DFT results

1. wurtzite GaP [P63mc]: PBEsol Debye temperature (elastic) 431.6 K; vs lab value: GaP (zincblende, F-43m): Debye temperature = 445 K
2. Ga3NPAs [P3m1]: PBEsol Debye temperature (elastic) 374.7 K
3. Ni [Fm-3m]: PBEsol Debye temperature (elastic) 512.5 K; vs lab value: Debye temperature = 450 K (fcc)
4. La2SSe2 [P-6m2, No. 187]: PBE+D4 Debye temperature (elastic) 153.8 K
5. FeAs2 [Pnnm, No. 58]: r²SCAN Debye temperature (elastic) 543.4 K; vs lab value: Debye temperature = 510 K (single crystal, calorimetric, specific heat)
6. ordered Sn0.125Ge0.125Si0.75 [R3m, No. 160]: PBE Debye temperature (elastic) 461.6 K
7. α-Fe: PBE Debye temperature (elastic) 481.6 K; vs lab value: Debye temperature = 470 K (α (bcc), ferromagnetic)
8. GeSn2N4 [R3m, No. 160]: PBEsol Debye temperature (elastic) 563.0 K